In experiments on AuCu3 (Pm-3m), the formation enthalpy is -26.8 kJ/mol (L12). DFT (PBEsol) predicts that L12 AuCu<sub>3</sub> has an E<sub>f</sub> of 0.0 eV per atom.
optB88-vdW gives rock-salt NaCl in Fm-3m (-1.5% biaxial strain in the (001) plane) a lowest zone-centre optic mode frequency (negative when imaginary) of 165.6 cm^-1.
r2SCAN meta-GGA gives tetragonal Cs<sub>2</sub>SnBr<sub>4</sub>Cl<sub>2</sub> in I4/mmm an E<sub>f</sub> of -1.6 eV per atom.
WC gives A15 V<sub>3</sub>Sn an electronic DOS in a window of about ±0.2 eV centered on the Fermi energy of 1.464 states/eV per atom.
DFT (PBEsol) gives tetragonal RuCuAl<sub>4</sub> in I422 an electronic DOS in a window of about ±0.2 eV centered on the Fermi energy of 0.494 states/eV per atom, a Drude ħω_p (rms average over x, y and z) of 5.775 eV, an unscreened plasma energy in the basal plane of 6.380 eV, a bare c-axis plasma frequency ω<sub>p</sub>,c of 4.317 eV, a direction-averaged resistivity scaling figure of merit (ρ<sub>0λ</sub>) of 9.654 10⁻¹⁶ Ω m² and a (ρλ)_ab of 8.016 10⁻¹⁶ Ω m².
revPBE gives rock salt sodium fluoride (at 1.5 GPa) (remark: doubtful) a harmonic mean of the directional hole effective masses of 2.693 m0.
r2SCAN meta-GGA gives NbMoSiC in P-6m2 an E<sub>f</sub> of -0.4 eV per atom.
Experimentally, SiO2 (P42/mnm) has an optical gap of 8.75 eV (single crystal, 290 K, optical absorption threshold). DFT (PBEsol) gives rutile-type silicon dioxide a calculated lowest direct bandgap of 5.482 eV.
DFT (PBEsol) predicts that tetragonal LaNi<sub>2</sub>Si<sub>2</sub> in I4/mmm has a room-temperature resistivity of 26 μΩ-cm.
In the lab, TiH2 (Fm-3m) shows a formation enthalpy of -144 kJ/mol (cubic, 298 K). DFT (PBEsol) predicts that delta-titanium dihydride in Fm-3m has an E<sub>f</sub> of -0.6 eV per atom.
r2SCAN meta-GGA predicts that tetragonal TaAgCo<sub>2</sub> in P4/mmm has a Fermi velocity averaged over the Fermi surface of 4.242 10⁵ m/s.
DFT (PBEsol) predicts that trigonal GaBP<sub>2</sub> in P3m1 (+2.4% biaxial strain in the (0001) plane) has a lowest zone-centre optic mode frequency (negative when imaginary) of 117.8 cm^-1, an average lattice thermal conductivity at room temperature of 40.12 W m-1 K-1, a κ<sub>L</sub> perpendicular to c at room temperature of 42.02 W m-1 K-1, a lattice contribution to the c-axis thermal conductivity at room temperature of 36.33 W m-1 K-1 and a direction-averaged lattice contribution to the thermal conductivity at room temperature with every element isotopically pure of 42.43 W m-1 K-1.
SevenNet-l3i5 (machine-learned potential) predicts that trigonal B<sub>3</sub>As<sub>2</sub>Bi in P3m1 has an atomic volume of 16 A^3/atom.
In experiments on BaWO4 (I41/a), the formation enthalpy is -402 kcal/mol (298 K). DFT-LDA predicts that scheelite-type BaWO4 in I41/a has an E<sub>f</sub> of -3.0 eV per atom.
r2SCAN meta-GGA gives NiAs-type ScTe in P63/mmc (-2.4% uniaxial strain along [0001]) an electronic DOS in a window of about ±0.2 eV centered on the Fermi energy of 0.692 states/eV per atom, a Fermi velocity averaged over the Fermi surface of 3.664 10⁵ m/s, a Drude ħω_p (rms average over x, y and z) of 3.115 eV, an unscreened plasma energy in the basal plane of 2.439 eV, a bare c-axis plasma frequency ω<sub>p</sub>,c of 4.147 eV and a direction-averaged resistivity scaling figure of merit (ρ<sub>0λ</sub>) of 20.05 10⁻¹⁶ Ω m².
DFT-LDA gives cubic calcium fluoride in Fm-3m (-1% biaxial strain in the (001) plane) a conduction-band effective mass of 0.55 m0.
Experimentally, unstrained Mg2Si (antifluorite, Fm-3m) has a smallest direct gap of 2.27 eV (E0 transition at k = 0, tentative assignment, electroreflectance). HSE06 hybrid DFT predicts that beta-magnesium silicide (+0.5% biaxial strain in the (110) plane) has a calculated lowest direct bandgap of 2.499 eV.
Measurements on unstrained BAs (F-43m) find a volume of 13.63 Å³/atom (diffraction). GFN1-xTB (tight binding) gives cubic boron arsenide (+1.2% biaxial strain in the (111) plane) an atomic volume of 13 A^3/atom.
PET-MAD-S 1.6+D3(BJ) (machine-learned potential) gives tetragonal Zn<sub>3</sub>STe<sub>2</sub> in I-4m2 a Voigt–Reuss–Hill shear modulus of 28.26 GPa, an E<sub>Hill</sub> of 72.68 GPa, a C<sub>11</sub> of 101.8 GPa, a C<sub>12</sub> of 24.72 GPa, a C<sub>13</sub> of 44.42 GPa and a C<sub>33</sub> of 78.36 GPa.
GW (G₀W₀@PBE) predicts that α-KHF2 in I4/mcm has a calculated lowest direct bandgap of 11.25 eV.
Experiment gives HgS (F-43m) a highest zone-centre phonon of 177 cm⁻¹ (film, optical spectra). DFT (PBEsol) gives beta-HgS in F-43m (at 1 GPa) (remark: without LO-TO splitting) a top zone-centre optical mode of 178 cm^-1.
Measurements on ZnTe (F-43m) find a volume of 28.08 Å³/atom (diffraction). DFT (PBE) gives cubic zinc telluride in F-43m an atomic volume of 30 A^3/atom.
optB88-vdW predicts that Cs3LiF4 in Pm-3m (remark: doubtful) has a harmonic mean of the directional hole effective masses of 1.760 m0.
DFT (PBEsol) gives WSi2C3 in I-4m2 a calculated E<sub>gap</sub> of 0.0 eV.